{"compound": "Tl3Pu2ZrTe6", "space_group": "C2/m", "method": "HSE", "calculated band gap Eg [eV]": 0.5}
{"compound": "Rh3Sb", "space_group": "Pm-3m", "method": "r²SCAN", "calculated band gap Eg [eV]": 0.0}
{"compound": "K3AcU2O9", "space_group": "P-3m1", "method": "HSE", "calculated band gap Eg [eV]": 3.7}
{"compound": "Ca6SbSe4", "space_group": "Cmcm", "method": "HSE", "calculated band gap Eg [eV]": 0.2}
{"compound": "Na4Pm3TbS8", "space_group": "R-3m", "method": "r²SCAN", "remark": "4f levels left out", "calculated band gap Eg [eV]": 2.5}
{"compound": "Ca2NiIrN2", "space_group": "Pmmm", "method": "HSE", "calculated band gap Eg [eV]": 0.0}
{"compound": "SrFe4O8", "space_group": "P-1", "method": "HSE", "calculated band gap Eg [eV]": 1.6}
{"compound": "CdRhNpO6", "space_group": "P-31c", "method": "HSE", "calculated band gap Eg [eV]": 1.3}
{"compound": "C38H22Br2N2O6Zn", "space_group": "P-1", "method": "HSE", "calculated band gap Eg [eV]": 2.2}
{"compound": "VFe3Al2", "space_group": "Cmmm", "method": "HSE", "calculated band gap Eg [eV]": 0.0}
{"compound": "SrZnS2", "space_group": "Pnma", "method": "HSE", "calculated band gap Eg [eV]": 3.7}
{"compound": "(ClO2)RuF6", "space_group": "P2/c", "method": "HSE", "calculated band gap Eg [eV]": 2.9}
{"compound": "BaSr3Ti4O12", "space_group": "P4/mmm", "measured": "Ba0.25Sr0.75TiO3 (alloy, Pm-3m): band gap = 3.4 eV (film, UV-vis spectrophotometry)", "method": "GW (G0W0@r²SCAN)", "calculated band gap Eg [eV]": 3.6}
{"compound": "Fe3B7O13I", "space_group": "F-43c", "method": "HSE", "calculated band gap Eg [eV]": 3.9}
{"compound": "NaMg2InSe4", "space_group": "I-42m", "method": "HSE", "calculated band gap Eg [eV]": 3.0}
{"compound": "K3La3US8", "space_group": "R-3m", "method": "r²SCAN+rVV10", "calculated band gap Eg [eV]": 0.6}
{"compound": "Mn4O7F", "space_group": "Pc", "method": "HSE", "calculated band gap Eg [eV]": 0.3}
{"compound": "V3As2O9", "space_group": "P4bm", "method": "HSE", "calculated band gap Eg [eV]": 3.7}
{"compound": "C12H14CdI2N2", "space_group": "C2/c", "method": "r²SCAN+rVV10", "calculated band gap Eg [eV]": 3.6}
{"compound": "RaPuO4(OH)·H2O", "space_group": "P-1", "method": "r²SCAN+U", "calculated band gap Eg [eV]": 2.4}
{"compound": "Ga2Te3", "space_group": "Imm2", "measured": "Ga2Te3 (F-43m): band gap = 1.3 eV", "method": "GW (G0W0@r²SCAN)", "calculated band gap Eg [eV]": 1.2}
{"compound": "SiO2", "space_group": "C2/c", "measured": "SiO2 (phase not stated): band gap = 9.0 eV (indirect)", "method": "HSE", "calculated band gap Eg [eV]": 7.4}
{"compound": "C9H7BrCl3N3", "space_group": "P21", "method": "r²SCAN+rVV10", "calculated band gap Eg [eV]": 2.3}
{"compound": "Cs2CdO2", "space_group": "C2/m", "method": "r²SCAN+rVV10", "calculated band gap Eg [eV]": 1.8}
{"compound": "Pd8Ga2P", "space_group": "P4/mmm", "method": "r²SCAN", "calculated band gap Eg [eV]": 0.0}
{"compound": "RbSmO2", "space_group": "R-3m", "method": "HSE", "remark": "4f levels left out", "calculated band gap Eg [eV]": 4.9}
{"compound": "Cs3Au2Br", "space_group": "P4/mmm", "method": "r²SCAN", "calculated band gap Eg [eV]": 2.1}
{"compound": "Rb2Ca2(SO4)3 langbeinite", "method": "HSE", "calculated band gap Eg [eV]": 7.3}
{"compound": "Na4MnCl6F", "space_group": "I-4m2", "method": "HSE", "calculated band gap Eg [eV]": 1.6}
{"compound": "Pd4Te3Br4", "space_group": "P-1", "method": "HSE", "calculated band gap Eg [eV]": 1.3}
{"compound": "LiSnN", "space_group": "C2/m", "method": "HSE", "calculated band gap Eg [eV]": 0.0}
{"compound": "Sc2RuSnC", "space_group": "P4/mmm", "method": "HSE", "calculated band gap Eg [eV]": 0.0}